DFT results

(10$\bar{1}$0) wurtzite gallium monoarsenide surface [P6$_{3}$mc, hexagonal], 10.3 Å film / LDA / ionization energy 5.09 eV; vs experiment: GaAs (F-43m): ionisation energy = 5.5 eV (photoemission threshold)
W$_{2}$Mo$_{5}$, (001) thin film, about 10 Å thick ({411} on the underlying cubic axes), with Nb for the outermost Mo / optB88-vdW / work function 3.73 eV
tetragonal InAl$_{2}$Sb$_{3}$ [I$\bar{4}$m2, tetragonal], $\mathrm{In_{Al}}^{×}$, 30-atom cell, from the pure elements / r2SCAN / formation energy 0.03 eV
Cd3S2Se [P3m1], Cl substituting for Se (site 2 of 2), 25% Cl / PBEsol (remark: doubtful) / net spin moment of the cell 0.165 μB / largest spin moment on one atom 0.037 μB
monoclinic Ge$_{3}$Sb$_{2}$SeS$_{2}$Te$_{3}$ [Cm, monoclinic] / LDA (remark: doubtful: it includes the strain energy of another functional's geometry) / energy of mixing from Ge3Sb2Se3Te3 and Ge3Sb2S3Te3 in the Cm structure -0.312 meV/atom
(001) monoclinic LiAg$_{2}$ surface [P2/m, monoclinic], 13.8 Å film / PBEsol / mean distance to the nearest neighbour 2.761 Å / distance between the film's outermost nuclei 11.72 Å / shortest distance between two atoms 2.721 Å
L10 NiFe [P4/mmm] / PBEsol / density of states within about 0.2 eV of the Fermi level 0.627 states/eV per atom / mean Fermi velocity 4.505 10⁵ m/s / spin polarisation near the Fermi level -30.34 % / largest spin moment on one atom 2.522 μB; vs experiment: Fe0.5Ni0.5 (alloy, Fm-3m): ordered moment = 2.54 μB (single crystal, for Fe, 300 K, disordered, neutron scattering)
monoclinic Sc$_{2}$GaAl$_{3}$N$_{6}$ [C2/m, monoclinic] / PBE / hole mass (harmonic mean over directions) 0.517 m_e
rhombohedral sodium metaniobate [R3c, rhombohedral] / RPBE / volume 12.8 Å³ per atom; vs experiment: volume = 11.93 Å³/atom (84 K, diffraction)
(001) monoclinic IrCoGe$_{2}$ surface [P2$_{1}$, monoclinic], 4.8 Å film / PBEsol / work function 4.76 eV
(11$\bar{2}$0) trigonal InAlAsSb surface [P3m1, trigonal], 8.6 Å film / r2SCAN / calculated band gap 1.50 eV
NbSe2 [P63/mmc] / LDA (remark: doubtful: it includes the strain energy of another functional's geometry) / formation energy -0.88 eV per atom
α-cristobalite SiO2 [P43212], (100) surface, 5.1 Å film / MACE-MPA-0 (machine-learned potential) / surface energy 0.66 J/m²; vs experiment: SiO2 (amorphous): mean surface energy = 0.259 J/m² (296 K, surface in air, HF solution calorimetry)
PbZnTe2 [P63mc] / HSE06 / calculated smallest direct gap 1.031 eV
rhombohedral silver aluminum ditelluride [R$\bar{3}$m, rhombohedral], $\mathrm{Ag_{Al}}^{×}$, 52-atom cell, from the pure elements / r2SCAN / formation energy 1.03 eV
Ga3PAs2 [P3m1] / PBEsol / calculated band gap 0.77 eV